Calculated properties

| formula | symmetry | system | experiment | theory | V/N [Å³/atom] |
|---|---|---|---|---|---|
| alpha-trimagnesium diantimonide | - | +1% biaxial strain parallel to (11-20) | unstrained Mg3Sb2 (P-3m1): volume = 26.18 Å³/atom (diffraction) | PET-OMat-S (machine-learned potential) | 26.8 |
| rhombohedral AlInAsSb | R3m | - | - | PET-MAD-S 1.6 (machine-learned potential) | 28.9 |
| delafossite copper indium oxide | R-3m | - | volume = 13.60 Å³/atom (diffraction) | LDA+U | 13.3 |
| hexagonal Ag2Co3Lu | P6/mmm | - | - | PET-OMat-S (machine-learned potential) | 16.0 |